Calculated properties

When triclinic Zr₉VO₂₀ in P1, No. 1 is calculated with HSE06 hybrid DFT, the enthalpy of formation is -3.45 eV/atom. When trigonal MgNb₂O₆ in P3, No. 143 is calculated with r2SCAN meta-GGA, the enthalpy of formation is -2.90 eV/atom. Experimentally, MgNb2O6 (Pbcn) has a formation enthalpy of -2576 kJ/mol (powder, DSC heat of reaction of MgO with Nb2O5). We ran r2SCAN+rVV10 on Sn2SiO4 in P-4m2 and found that its enthalpy of formation is -2.06 eV/atom. When monoclinic BaPdSc₂O₆ in C2/m, No. 12 is calculated with r2SCAN meta-GGA, the enthalpy of formation is -2.68 eV/atom. When Li2NiFe2O5 in P-1 is calculated with r2SCAN+U, the enthalpy of formation is -1.78 eV/atom. We ran r2SCAN meta-GGA on orthorhombic YMo₅ in Cmcm, No. 63 and found that its enthalpy of formation is 0.09 eV/atom. When monoclinic AgAsSe₃ in P2₁, No. 4 is calculated with r2SCAN+rVV10, the enthalpy of formation is -0.07 eV/atom. When hexagonal BeCdSn₂As₂ in P6₃mc, No. 186 is calculated with r2SCAN+rVV10, the enthalpy of formation is 0.11 eV/atom. When triclinic In₄As₂Se₃ in P1, No. 1 is calculated with r2SCAN+rVV10, the enthalpy of formation is -0.53 eV/atom. We ran r2SCAN meta-GGA on cubic Na₄Sr₄Ti₃GeRu₄O₂₄ in P4̄3m, No. 215 and found that its enthalpy of formation is -2.28 eV/atom. We ran r2SCAN meta-GGA on Si6B7P7H36 in R3 and found that its enthalpy of formation is -0.10 eV/atom. We ran r2SCAN+rVV10 on LaYSiS5 in P4/nmm and found that its enthalpy of formation is -1.68 eV/atom. We ran r2SCAN meta-GGA on CaFe₄As₁₂ skutterudite and found that its enthalpy of formation is -0.25 eV/atom. We ran r2SCAN meta-GGA on AlRhZrO5 in Pbca and found that its enthalpy of formation is -2.66 eV/atom. When hexagonal HfFeSi in P6̄2m, No. 189 is calculated with r2SCAN meta-GGA, the enthalpy of formation is -0.67 eV/atom. When KNiO2 in C2/c is calculated with r2SCAN+U, the enthalpy of formation is -1.23 eV/atom. When monoclinic YGa₃O₆ in C2/c, No. 15 is calculated with r2SCAN meta-GGA, the enthalpy of formation is -2.54 eV/atom. When cubic NiGa in P2₁3, No. 198 is calculated with DFT (PBEsol), the enthalpy of formation is -0.45 eV/atom. Experimentally, NiGa (B2, Pm-3m) has a formation enthalpy of -91 kJ/mol. We ran r2SCAN meta-GGA on orthorhombic GeIr₂O₇ in C222₁, No. 20 and found that its enthalpy of formation is -1.07 eV/atom. We ran r2SCAN meta-GGA on triclinic GdRuO₄ in P1̄, No. 2 and found that its enthalpy of formation is -2.25 eV/atom. We ran r2SCAN+rVV10 on triclinic FeSi₂P₆ in P1, No. 1 (spin-unpolarized) and found that its enthalpy of formation is -0.16 eV/atom. When hexagonal Co₂Au₂Se₅ in P6₃/mmc, No. 194 is calculated with r2SCAN+rVV10, the enthalpy of formation is -0.11 eV/atom. When monoclinic PtSnO₄(CO₂) in P2₁, No. 4 is calculated with r2SCAN+rVV10, the enthalpy of formation is -1.26 eV/atom. We ran r2SCAN meta-GGA on YMo2Mn in I4/mmm and found that its enthalpy of formation is 0.21 eV/atom.